Simulation summary

HSEsol gives Na2AgPO4 (I-42m) a theoretical Eg (direct) of 4.315 eV.
HSE06@PBE predicts that 2H-SnS2 has a theoretical Eg (direct) of 2.728 eV. In experiments on it, the smallest direct gap is 2.88 eV (CdI2 type, single crystal, forbidden direct transitions, optical absorption).
optPBE-vdW gives CdZn4S3Te2 (Imm2) a theoretical Eg (direct) of 0.749 eV.
HSE06 gives the (11-20) facet of YSeF (P63/mmc, no. 194) (9.9 Å slab) a theoretical Eg (direct) of 3.154 eV.
LDA gives the (010) facet of Si5CGe4 (Cm, no. 8) (3.7 Å slab) a theoretical Eg (direct) of 1.034 eV.
HSE06 gives the (11-20) surface of LaAlWO6 (P312) (5.1 Å film) a theoretical Eg (direct) of 4.561 eV.
HSE06 gives the (11-20) facet of In2Al2BAs5 (R3m, no. 160) (6.0 Å slab) a theoretical Eg (direct) of 0.666 eV.
HSE06+D3 predicts that a two-dimensional structure of Sb2SeTe2 (P2/m, no. 10) (N = 2 layers) has a theoretical Eg (direct) of 0.747 eV. As measured, bulk Sb2SeTe2 (alloy, R-3m) has a band gap of 0.42 eV (98 K, FTIR).
TASK gives the (11-20) facet of CdInPS (R3m, no. 160) (8.3 Å slab) a theoretical Eg (direct) of 2.696 eV.
HSE06@PBE gives ordered GaSe0.5S0.5 (P-3m1, no. 164) a theoretical Eg (direct) of 2.143 eV.
HSE06+D3 gives a two-dimensional structure of CdClI (P21/m, no. 11) (1 ML) a theoretical Eg (direct) of 3.961 eV.
HSE06 predicts that the (010) surface of Mg2TaN3 (C2/m) (9.2 Å film) has a theoretical Eg (direct) of 1.481 eV.
HSEsol gives the (010) facet of TiSi3C4 (Cm, no. 8) (7.8 Å slab) a theoretical Eg (direct) of 1.817 eV.
HSE06 predicts that the (010) facet of ordered PbSnSe0.5Te1.5 (C2/m, no. 12) (4.4 Å slab) has a theoretical Eg (direct) of 1.496 eV.
PBEsol predicts that the (101) facet of BiNbO4 (I41/a, no. 88) (9.6 Å slab) has a theoretical Eg (direct) of 2.955 eV. Measurements on bulk BiNbO4 (P-1) find a band gap of 3.36 eV (powder, diffuse reflectance).
HISS+SOC gives the (110) facet of BNbO4 (F-43m, no. 216) (13.4 Å slab) a theoretical Eg (direct) of 3.927 eV.
HSE06 gives IrPTe (P21/c, no. 14) a theoretical Eg (direct) of 1.685 eV and a directionally averaged hole effective mass (harmonic mean) of 0.329 m_e.
N12-SX predicts that the (010) facet of Al2Si2O7 (P21/c, no. 14) (14.0 Å slab) has a theoretical Eg (direct) of 6.462 eV.
r²SCAN gives the (010) surface of CdSiN2 (Pna21) (10.0 Å film) a theoretical Eg (direct) of 2.100 eV.
r²SCAN predicts that the (10-10) surface of CdSn3Se4 (R-3m) (6.0 Å film) (remark: doubtful: the gap is so narrow that the bands may be crossed or inverted) has a theoretical Eg (direct) of 0.458 eV.
HSE06 predicts that the (010) facet of MgCuInTe3 (Cm, no. 8) (8.9 Å slab) has a theoretical Eg (direct) of 2.092 eV.
HSE06 predicts that the (100) facet of MgH2OCl2 (Pnma, no. 62) (13.2 Å slab) has a theoretical Eg (direct) of 6.418 eV.
HSE06 predicts that the (110) facet of ScNbO4 (C2/m, no. 12) (3.7 Å slab) has a theoretical Eg (direct) of 5.717 eV. Experimentally, bulk ScNbO4 (monoclinic wolframite-type, P2/c) has a band gap of 4.8 eV (powder, UV-vis diffuse reflectance).
HSE06 gives the (100) facet of beta-AgAlO2 (10.7 Å slab) a theoretical Eg (direct) of 2.471 eV.
LDA gives the (11-20) facet of ordered In0.2Ga0.2Al0.6Sb (R3m, no. 160) (6.6 Å slab) a theoretical Eg (direct) of 0.317 eV.
PBEsol gives the (010) facet of TlHClBr (Cm, no. 8) (10.0 Å slab) a theoretical Eg (direct) of 3.729 eV.
PBEsol gives the (11-20) surface of BaNbRhO6 (P312) (5.3 Å film) a theoretical Eg (direct) of 0.435 eV.
r²SCAN gives the (110) surface of Mg2SeTe (I-42d) (13.1 Å film) a theoretical Eg (direct) of 3.162 eV.
HISS+SOC predicts that BiAlTe3 (P21/m, no. 11) has a theoretical Eg (direct) of 0.247 eV.
HISS gives the (100) facet of ordered In0.5Ga0.25Al0.25Te (I-42m, no. 121) (12.4 Å slab) a theoretical Eg (direct) of 0.723 eV.
HISS+SOC gives half-Heusler TiIrAs a theoretical Eg (direct) of 1.665 eV and a directionally averaged hole effective mass (harmonic mean) of 0.370 m_e.
HSE12 predicts that the (11-20) facet of KBiSTe (R3m, no. 160) (6.4 Å slab) has a theoretical Eg (direct) of 1.918 eV.